First-principles data

DFT-LDA predicts that Ca4OF6 (P42/nmc) has an effective mass of electrons of 0.58 m0.
GGA-PBE predicts that a (11-20) thin film of tantalum nitride (TaN) (t ≈ 10 Å, outermost Ta atoms replaced with V) (remark: doubtful) has a largest atomic spin magnetic moment of 0.949 μB.
MACE-MPA-0 (machine-learned potential) predicts that LaOBiTe2 (P4/nmm, No. 129) has a volume of 30 A^3/atom.
GGA-PBEsol predicts that a (100) slab of LiBaGaP2 (I-4m2, No. 119) (4.0 Å thin film) has a calculated band-gap energy of 0.9 eV.
GGA-PBE predicts that YSc2N3 (C2/m) (remark: doubtful: the gap is so narrow that the bands may be crossed or inverted) has a calculated band-gap energy of 0.1 eV.
GGA-PBEsol gives a neutral vacancy on the tin sublattice (site 2 of 2) in Sn4Ge2HfSiO16 (Fmmm, No. 69) (24-atom supercell, referenced to the pure elements) (remark: doubtful: it includes the strain energy of another functional's geometry) a defect formation energy of 11.0 eV.
In experiments on ZnS0.4Se0.6 (alloy, F-43m), the band gap is 2.83 eV (film, optical transmittance). GGA-PBE predicts that ordered ZnS0.4Se0.6 (I-4m2, No. 119) has a calculated minimum direct energy gap of 1.408 eV.
GGA-PBEsol predicts that neutral nickel on the silicon site in HfCoNiSi2 (I-4m2, No. 119) (supercell size: 25 atoms) has an avg. 1NN radial relaxation around the defect (+ outward, − inward) of -0.013 Å and a max. displacement of host atoms of 0.043 Å.